B27 iron monoboride, +2% equibiaxial strain in (001) by r2SCAN => N(E) within ~0.2 eV of EF 0.572 states/eV per atom, spin polarisation near the Fermi level -44.67 %, largest single-site spin moment (m_max) 2.131 Bohr magnetons; vs experiment: unstrained FeB (Pnma): ordered moment = 1.1 μB (for Fe, 4 K, magnetisation)
InGaPSb (Pmm2), -1% equibiaxial strain in (001) by r2SCAN => V/N 26.9 Å³/atom
lithium metaarsenite (LiAsO2) (R-3m) by LDA => orientationally averaged effective hole mass (harmonic average) 0.923 m_e
HgBa2Ca2Zn3O8 (P4/mmm), -0.8% axial strain in the [100] direction by PET-OMAD-S (machine-learned potential) => strain energy per atom 0.248 meV/atom, uniaxial stress (tension positive) -0.694 GPa